According to r2SCAN, Ag2ZnFeO4 in P2/m has an energy of formation of -1.0 eV/atom.
At the r2SCAN level, CuMgMn3Ti3O12 in P1, #1 shows a volume of 10 Å³/atom.
At the PBE level, Be5Ge3Si2N10 in Pm, #6 shows a density of 4.23 g/cm³, an energy above competing phases of 14 meV/atom and a cohesive energy of 5.41 eV/atom.
According to r2SCAN+rVV10, LiCrS2 in R3m has an energy of formation of -1.3 eV/atom.
According to r2SCAN+D4, (S2Cl)(AsF6) in P1 has a volume of 17 Å³/atom.
According to r2SCAN, Lu3AuC in Pm-3m, #221 has a bulk modulus of 101 GPa.
At the HSE06 level, PbSb2O6-type SrSb2O6 in P-31m, #162 shows a computed band gap of 4.8 eV. Measurements on it find a band gap of 5.0 eV (powder, optical).
At the r2SCAN+U level, Ni3MoO6 in C2, #5 (remark: the magnetic order is undecided) shows a largest atomic moment of 1.69 μB, a magnetisation of 0.21 T and a lead of parallel spins over the best other order of -31.5 meV per magnetic atom.
At the r2SCAN level, La2Hf2N7 in C2/m, #12 shows a volume of 16 Å³/atom.
According to PBE, Nd2Mg2Ru in I4/mmm has an energy of formation of -0.1 eV/atom.
According to r2SCAN, ScV2Mn6Ge4 in P6/mmm, #191 has an energy of formation of -0.2 eV/atom.
According to PBE, DyMg7 in R-3m, #166 (no spin) has a density of 2.88 g/cm³ and a states at Fermi level of 0.47 per eV per atom.
According to HSE06, ThClF3 in C2/m, #12 has a computed band gap of 6.7 eV.
According to r2SCAN, Ti3NbO8 in P2/m, #10 (remark: the magnetic order is undecided) has a net moment of 0.0 μB/atom.
According to r2SCAN, NaCu4S4 in P-3m1 has a volume of 17 Å³/atom.
At the PET-OMat, Reuss's bound at 300 K (on a structure that the potential relaxed and DFT didn't) level, La5Sb3As in P6_3/mcm, #193 shows a Reuss bulk modulus at 300 K by a learned potential of 46 GPa.
At the r2SCAN level, CaCr2As2 in I4/mmm, #139 shows a net moment of 0.0 μB/atom.
According to r2SCAN, Lu2Co2Ga in Immm, #71 has a net moment of 0.0 μB/atom.
According to r2SCAN+rVV10, As2S3 in Cm has a net moment of 0.0 μB/atom.
At the r2SCAN+U level, MnNbSbO6 in P42nm shows a net moment of 0.0 μB/atom.
At the r2SCAN+rVV10 level, CsKCuSb in Cmcm shows a density of 4.28 g/cm³, an energy above competing phases of 34 meV/atom and a cohesive energy of 2.58 eV/atom.
According to HSE06, S2Br2 in Aea2, #41 has a computed least direct gap of 3.49 eV.
At the r2SCAN level, ScBe in Pm-3m, #221 shows a volume of 16 Å³/atom.
At the r2SCAN level, RhZn in Pm-3m shows a density of 10.50 g/cm³, a cohesive energy of 3.89 eV/atom and a states at Fermi level of 0.47 per eV per atom.
At the r2SCAN+rVV10 level, LaNF in C2/m shows a net moment of 0.0 μB/atom.
At the r2SCAN level, LaAgAu in P-62m, #189 shows a volume of 24 Å³/atom.
According to HSE06+D3, Mg(HSO4)2 in C2/c, #15 has an energy of formation of -1.6 eV/atom.
At the r2SCAN+rVV10 level, Na2PdO3 in C2/m, #12 shows a computed band gap of 1.4 eV.
At the HSE06+D3 level, beta-PtO2 in Pnnm, #58 shows a net moment of 0.0 μB/atom.
According to r2SCAN, Mn6FeOsIr2 in I4_1md, #109 has a volume of 13 Å³/atom.
At the r2SCAN+U level, Co2VO4(AsO4) in Amm2, #38 shows a largest atomic moment of 2.98 μB, a magnetisation of 0.00 T and a lead of parallel spins over the best other order of -29 meV per magnetic atom.
At the r2SCAN+U level, Ba2MnPtO6 in P-6m2 shows a net moment of 0.0 μB/atom.